Q: What does MACE-MPA-0 (machine-learned potential) give for rhombohedral ordered Hf<sub>0.25</sub>Zr<sub>0.75</sub>S<sub>2</sub> (R-3m)?
A: The B<sub>0</sub> is 84 GPa.

Task: estimate the MACE-MPA-0 (machine-learned potential) result for tetragonal Ba<sub>2</sub>RuNbO<sub>6</sub> (P4/mmm).
Answer: B<sub>0</sub> 155 GPa

Task: estimate the PBEsol result for cubic CaAl<sub>2</sub>S<sub>4</sub> (Fd-3m).
Answer: B<sub>0</sub> 76 GPa

Task: estimate the PBE+rVV10L result for β-Co.
Answer: B<sub>0</sub> 223 GPa
Measurements on it find a bulk modulus of 187 GPa (fcc).

Task: estimate the PBE result for rock-salt SiC (Fm-3m).
Answer: B<sub>0</sub> 234 GPa
In experiments on SiC (phase not stated), the bulk modulus is 213 GPa (ceramic of density 3.12 g/cm3).

Task: estimate the PBE result for rhombohedral SrCaNCl (R3m).
Answer: B<sub>0</sub> 52 GPa

Task: estimate the r²SCAN+rVV10 result for zinc-blende SnC (F-43m).
Answer: B<sub>0</sub> 140 GPa

Q: What does PBE give for trigonal ordered ZnSe<sub>0.25</sub>Te<sub>0.75</sub> (P3m1)?
A: The B<sub>0</sub> is 46 GPa.

Q: What does PBE give for CsCl-type CuPd?
A: The B<sub>0</sub> is 152 GPa.

Task: estimate the MACE-MPA-0 (machine-learned potential) result for monoclinic ordered Ta<sub>0.4</sub>Nb<sub>0.6</sub>As (C2/m).
Answer: B<sub>0</sub> 136 GPa

Task: estimate the SevenNet-l3i5+D3(BJ) (machine-learned potential) result for rhombohedral La<sub>5</sub>AlO<sub>9</sub> (R3).
Answer: B<sub>0</sub> 101 GPa

Q: What does PBEsol give for bcc Nb?
A: The B<sub>0</sub> is 185 GPa.
Experimentally, it has a bulk modulus of 170 GPa.